Simulation summary

formula	space group	system	theory	theoretical smallest direct gap [eV]	experimental value
Mg2CdS2Se	Cmc2_1	-	DFT-LDA	2.096	-
AlP	P42/mnm	+3% biaxial strain in the (100) plane, other dimensions held	HSE06 hybrid DFT	2.365	unstrained AlP (F-43m): smallest direct gap = 3.6 eV (298 K, at zone centre)
SrAl2O4 (strontium aluminate)	Fd-3m	-	HSE06 hybrid DFT	5.439	SrAl2O4 (P21): band gap = 6.5 eV
Zn4PbSe3Te2	R3m	-	HSE06 hybrid DFT	0.809	-
SnHfS4	P3m1	biaxially strained by +1.5% in the (0001) plane, cell otherwise fixed	PBE0-1/3	3.876	-
Mg2CdZnO4	I-42m	-	HSE06 hybrid DFT	2.993	-
CaGeP2	I-42d	-	evGW0@r2SCAN	2.366	-
FrBr2	C2/m	-	TASK	2.466	-